Computed values

intermetallic Co$_3$Pd (Pmmn) by TASK -> calculated band gap 0.00 eV
ordered LaBiO$_2$I$_{1.5}$Br$_{0.5}$ (I4mm) by optB88-vdW -> calculated band gap 1.59 eV
Pt5Al (P4/mmm) by HISS -> calculated band gap 0.00 eV
C3H6N8O (P21/c), at 1 GPa by r2SCANh -> calculated band gap 4.10 eV
ordered PbGe$_{0.75}$Sn$_{0.25}$ (Cmm2), (100)-plane biaxial strain: +2% by AM05 -> calculated band gap 0.00 eV
intermetallic IrCoZnGa (F$\bar{4}$3m) by DFT-LDA -> calculated band gap 0.00 eV
ordered Ge$_{0.5}$Si$_{3.5}$C (R3m) by vdW-DF3-opt2 -> calculated band gap 0.00 eV
CsGeO6Cl (P312), +1.6% uniaxial strain along [11-20], other dimensions held by GGA-PBEsol -> calculated band gap 1.72 eV
Mg$_4$SnTe$_4$Se (Cm) by HSEsol -> calculated band gap 1.93 eV
intermetallic SrMnAlIn$_2$ (P4/mmm) by optB86b-vdW+U (remark: not the ground state; doubtful) -> calculated band gap 0.00 eV
gamma′-TiCo$_3$, (110)-plane biaxial strain: -1.5% by DFT-LDA -> calculated band gap 0.00 eV
tin oxide Sn$_3$O$_4$ (P2$_1$/c), (100)-plane biaxial strain: -1.5% by HSE -> calculated band gap 2.35 eV; vs lab value: Sn3O4 (P21/c): band gap = 2.46 eV (powder, nanostructure, UV-vis diffuse reflectance)